Experiment gives K2CdSnS4 (monoclinic) a band gap of 2.2 eV. Calculations on K2CdSnS4 in C2 with HSE yield a calculated band gap of 2.96 eV.
With HSE, we obtain for Sc3Ru2Ga in P4/mmm a volume of 17.2 Å³ per atom.
With HSE12, we obtain for Pt2SOTe2 in Cm a calculated band gap of 0.00 eV.
Calculations on KSbTe2 in R-3m with PET-OMat-S (machine-learned potential) yield a formation energy of -0.53 eV per atom.
With rVV10, we obtain for GaCl2Br in C2/m (under an applied pressure of 6 GPa) (remark: without LO-TO splitting) a highest zone-center phonon frequency of 432 cm⁻¹.
Calculations on Ba2CdTe2F2 in P-4m2 with PBEsol+D3 yield a lowest optical phonon at the zone centre (negative if imaginary) of 46.33 cm⁻¹.
Calculations on La2Mn2O3Te2 in I4/mmm (-2.4% biaxial (100) strain at constant perpendicular cell length) with MACE-MPA-0 (machine-learned potential) (remark: without LO-TO splitting) yield a highest zone-center phonon frequency of 520 cm⁻¹.
With GGA-PBEsol, we obtain for Al6Sn5 in R-3c a formation energy of 0.14 eV per atom.
Calculations on SnPbSi2O8 in P2/m with DFT-LDA yield a mean electron effective mass of 0.24 electron masses.
Calculations on ScInY2N4 in C2/m with optB88-vdW yield a volume of 13.4 Å³ per atom.
Calculations on Ti2MoRu9 in P-3m1 with PET-MAD-S 1.6 (machine-learned potential) yield a volume of 14.0 Å³ per atom.
Calculations on Ba2AgAuAsP in Cm with HSE (remark: doubtful: it includes the strain energy of another functional's geometry) yield a formation energy of -0.94 eV per atom.
Calculations on In5PAs2Sb2 in Imm2 (under +3.6% shear between [100] and [001]) with r²SCAN (remark: doubtful: the gap is so narrow that the bands may be crossed or inverted) yield a calculated smallest direct gap of 0.094 eV.
With HISS, we obtain for TiW2NbC4 in Pmm2 a density of states within about 0.2 eV of the Fermi level of 0.293 states/eV per atom.
With HSE06+D3(BJ), we obtain for Mo3SnS7Te in P3m1 a volume of 18.4 Å³ per atom.
Measurements on unstrained Li2MnSnSe4 (orthorhombic) find a band gap of 2.03 eV. With PBEsol+U+SOC, we obtain for Li2MnSnSe4 in I-4 (biaxial ε∥ = -3%, (001) plane) a calculated band gap of 1.46 eV.
Calculations on GaAlNP in P3m1 with HSE yield a volume of 15.2 Å³ per atom.
Calculations on TaMo4 in R-3m with DFT-LDA yield a density of states within about 0.2 eV of the Fermi level of 0.481 states/eV per atom.
With PET-MAD-S 1.6 (machine-learned potential), we obtain for YScCS in P63mc a bulk modulus of 106 GPa.
With r²SCAN, we obtain for Ga2STe2 in Cc a volume of 29.3 Å³ per atom.
With PET-MAD-S 1.6 (machine-learned potential), we obtain for Hf2ZrS2Te3Se in Cm (remark: doubtful: it includes the strain energy of another functional's geometry) an energy of mixing from Hf2ZrS2Se4 and Hf2ZrS2Te4 in the C2/m structure of -0.953 meV/atom.
With PET-OMat-S (machine-learned potential), we obtain for Pt5In in P-62m (biaxial ε∥ = -1.6%, (0001) plane) (remark: without LO-TO splitting) a highest zone-center phonon frequency of 175 cm⁻¹.
Calculations on Mg2CdZnSe2S2 in Cm with GGA-PBEsol (remark: doubtful) yield a hole mass (harmonic mean over directions) of 0.521 m_e.
With HSE, we obtain for CaLa2Zn in P4/mmm (+1.6% biaxial (100) strain at constant perpendicular cell length) a lowest optical phonon at the zone centre (negative if imaginary) of 75.72 cm⁻¹.
Experimentally, MgAgSb (I-4c2) has a volume of 22.27 Å³/atom (diffraction). Calculations on γ-MgAgSb with DFT-LDA yield a volume of 21.8 Å³ per atom.
With GGA-PBEsol, we obtain for TiNb2RuN4 in Pmm2 a density of states within about 0.2 eV of the Fermi level of 0.370 states/eV per atom.
With r²SCAN, we obtain for LiAg2In3O6 in C2/m a calculated band gap of 1.18 eV.
Calculations on CsRb2MgBr5 in Immm with HSE yield a calculated smallest direct gap of 5.005 eV.
With optB88-vdW, we obtain for La4CS2 in Cmmm a density of states within about 0.2 eV of the Fermi level of 0.711 states/eV per atom.
With LDA+SOC, we obtain for Au2SiTe3 in Cmc21 a calculated band gap of 0.83 eV.
Calculations on TiRh7 in Fm-3m with GFN1-xTB (tight binding) (remark: without LO-TO splitting) yield a highest zone-center phonon frequency of 226 cm⁻¹.
Calculations on La3SbBiAs in C2/c (at 0.5 GPa) with r²SCAN (remark: without LO-TO splitting) yield a highest zone-center phonon frequency of 151 cm⁻¹.